Computed values

| compound | symmetry | method | volume per atom [Å³/atom] | experiment |
|---|---|---|---|---|
| Mg2V2O7 | C2/m | PET-MAD-S 1.6+D3(BJ) (machine-learned potential) | 12.0 | Mg2V2O7 (P-1): volume = 12.13 Å³/atom (diffraction) |